rutile manganese difluoride [P4<sub>2</sub>/mnm] (biaxially strained by +3.6% in the (001) plane) was studied in PBEsol (remark: not the ground state), where its cell volume per atom equals 13.7 Å3/atom. In experiments on unstrained MnF2 (P42/mnm), the volume is 13.10 Å³/atom (diffraction).
tetragonal Al<sub>2</sub>GaInSb<sub>4</sub> [P-4m2] (+1% [110] uniaxial strain) was studied in PET-OMAD-S+D3(BJ) (machine-learned potential), where its cell volume per atom equals 29.3 Å3/atom.
hcp La [P63/mmc] (-2.4% uniaxial strain along [11-20]) was studied in PET-MAD-S 1.6 (machine-learned potential) (remark: doubtful: it relaxed to a cell whose proportions differ from the given one's by over 8%), where its cell volume per atom equals 36.3 Å3/atom. As measured, unstrained La (Fm-3m) has a volume of 37.13 Å³/atom (diffraction).
orthorhombic Zr<sub>2</sub>PbSrO<sub>6</sub> [Pmm2] (biaxially strained by +1.6% in the (010) plane) was studied in PBE, where its cell volume per atom equals 15.0 Å3/atom.
B2 ZnY [Pm-3m] was studied in MACE-MPA-0 (machine-learned potential), where its cell volume per atom equals 22.9 Å3/atom. In experiments on it, the volume is 22.56 Å³/atom (diffraction).
Within MACE-MPA-0 (machine-learned potential), rhombohedral AlHfC<sub>2</sub> [R-3m] (biaxially strained by +1% in the (0001) plane) is found to have a cell volume per atom of 11.6 Å3/atom.
Within LDA, orthorhombic NbTaO<sub>5</sub> [Pmn2<sub>1</sub>] is found to have a cell volume per atom of 13.5 Å3/atom.
Mo₂SSeTe₂ [P3m1] (ε_biax = -1% in the (0001) plane) was studied in LDA, where its cell volume per atom equals 20.4 Å3/atom.
orthorhombic AlZr<sub>3</sub>N [Cmcm] (biaxially strained by -1.5% in the (001) plane) was studied in LAK, where its cell volume per atom equals 17.7 Å3/atom.
trigonal ordered Ge<sub>0.25</sub>Si<sub>0.75</sub>O<sub>2</sub> [P3m1] was studied in MACE-MPA-0+D3(BJ) (machine-learned potential), where its cell volume per atom equals 18.1 Å3/atom.
Within PBEsol, Pb2GaTaN4 [P4mm] (at 3 GPa) is found to have a cell volume per atom of 14.3 Å3/atom.
hexagonal NbN (niobium mononitride) [P-62m] was studied in SevenNet-0 (machine-learned potential), where its cell volume per atom equals 11.8 Å3/atom. As measured, NbN (Fm-3m) has a volume of 10.57 Å³/atom (diffraction).